Calculated properties

Calculations on WInO4 in P-3m1, #164 with mBEEF (remark: doubtful: it includes the strain energy of another functional's geometry) yield a formation energy of -2.05 eV per atom. With r2SCAN, we obtain for Co4CuAl3 in P4mm, #99 a computed E_gap of 0.00 eV. Calculations on N-niobia (-3.6% biaxial strain in the (001) plane) with optB88-vdW yield a strain-induced change in total energy of 39.51 meV/atom and an average in-plane normal stress (+ tensile, − compressive) of -12.19 GPa. Calculations on In3AlAs2Sb2 in Amm2 with MS2 (remark: doubtful: the gap is so narrow that the bands may be crossed or inverted) yield a computed E_gap of 0.10 eV. With r2SCAN, we obtain for CoFe5 in Amm2, #38 (+1.6% uniaxial strain along [100]) a net magnetic moment μ of 2.42 μB/atom. With PBEsol+SOC, we obtain for VHf3S4Te4 in P3m1, #156 a DOS within ~0.4 eV of E_F of 0.423 states/eV per atom, a largest single-site spin moment (m_max) of 1.290 μ_B and a maximum on-site orbital magnetic moment (absolute value) of 0.030 μ_B. Calculations on LaCu2BiO2Te2 in Cm with PBEsol (remark: doubtful: it relaxed to a cell whose proportions differ from the given one's by over 8%) yield a directionally averaged hole effective mass (harmonic mean) of 0.495 m₀ and an energy per atom referenced to the P4mm atomic arrangement of -4.985 meV/atom. With SevenNet-l3i5 (machine-learned potential), we obtain for MgCoSn2O6 in R3, #146 an average volume per atom of 11.7 Å³ per atom. Calculations on zinc blende beryllium selenide in F-43m, #216 (-2% biaxial strain in the (111) plane) with GLLB-SC yield a directionally averaged hole effective mass (harmonic mean) of 0.382 m₀. With PBEsol, we obtain for barium aluminum niobate in Fm-3m, #225 (remark: doubtful) a directionally averaged hole effective mass (harmonic mean) of 1.197 m₀. With LDA, we obtain for C2H8N2 in P21/c (at 2 GPa) (remark: doubtful) a directionally averaged hole effective mass (harmonic mean) of 1.070 m₀. With LDA, we obtain for BeCu2I4 in I-42m a formation energy of -0.61 eV per atom. With PBEsol, we obtain for Na2SrSe2 in P-3m1, #164 a computed lowest direct bandgap of 2.352 eV. With r2SCAN, we obtain for CdGa4Sb4S in R3m, #160 (+1.6% uniaxial strain along [11-20]) a strain-induced change in total energy of 1.738 meV/atom and a σ_uniaxial (tensile > 0) of 1.293 GPa. With HSE06, we obtain for YbPt in Pm-3m, #221 (-1.2% biaxial strain in the (111) plane) a strain-induced change in total energy of 2.857 meV/atom and an average in-plane normal stress (+ tensile, − compressive) of -1.834 GPa. With GAM, we obtain for TaWCo6 in I4mm, #107 an average volume per atom of 11.8 Å³ per atom. With HSE06+D3, we obtain for C5H10N2S2 in C2/c, #15 an average volume per atom of 9.1 Å³ per atom. When it is measured, the volume is 9.10 Å³/atom (120 K, diffraction). With r2SCAN, we obtain for PtPd2Au in P4/mmm, #123 (+1% biaxial strain in the (001) plane) an average volume per atom of 15.7 Å³ per atom. With PBEsol, we obtain for VAu4 in C2/m, #12 (+3.6% shear strain between [010] and [100]) a net magnetic moment μ of 0.00 μB/atom. Measurements on unstrained VAu4 (I4/m) find a saturation moment per atom of 0.2 μB (approximate, one of several experimental values). Calculations on tantalum monoboride in Cmcm, #63 (+0.5% biaxial strain in the (001) plane) with PBEsol yield a DOS within ~0.2 eV of E_F of 0.212 states/eV per atom, a ⟨v_F⟩ of 6.650 10⁵ m/s, a strain-induced change in total energy of 0.876 meV/atom and an average in-plane normal stress (+ tensile, − compressive) of 3.102 GPa. With r2SCAN, we obtain for IGZO in R3m, #160 an average electron effective mass of 0.22 m₀. Measurements on InGaZnO4 (amorphous) find an electron mass of 0.34 m_e. With HSE06+D3(BJ), we obtain for Ti3S4Te2 in P-3m1, #164 (-2.25% biaxial strain in the (0001) plane, other dimensions held) a computed E_gap of 0.00 eV. Calculations on CrPd2Ag in P4/mmm, #123 with r2SCAN yield a bulk modulus K of 140 GPa. With HSE06, we obtain for HfIrSn in P-62m, #189 a DOS within ~0.2 eV of E_F of 0.153 states/eV per atom. Calculations on In2Ga3P4As in Cm with MACE-MPA-0 (machine-learned potential) yield a formation energy of -0.32 eV per atom. With PBEsol, we obtain for dicalcium cuprate in Immm, #71 (at 20 GPa) an average volume per atom of 10.7 Å³ per atom. When Ca2CuO3 (Immm) at ambient pressure is measured, the volume is 12.56 Å³/atom (diffraction). With HSE06, we obtain for MgZnO2 in P3m1 a computed E_gap of 3.52 eV. In experiments on MgZnO2 (alloy, P63mc), the band gap is 4.5 eV (film). Calculations on Cd3In in Pm-3m (+0.8% biaxial strain in the (001) plane) with r2SCAN-L yield an average volume per atom of 23.4 Å³ per atom. Calculations on TiCoPtAl in Pmma (+1.5% uniaxial strain along [010], other dimensions held) with vdW-DF-C09 yield a DOS within ~0.2 eV of E_F of 0.710 states/eV per atom. With r2SCAN+rVV10, we obtain for Ti2SnHfS8 in P3m1, #156 an average electron effective mass of 0.95 m₀. Calculations on NbTiPt6 in P4/mmm, #123 with r2SCAN yield an average volume per atom of 15.4 Å³ per atom. With rVV10, we obtain for HfMo2Se4Te2 in Cm, #8 an average volume per atom of 24.4 Å³ per atom.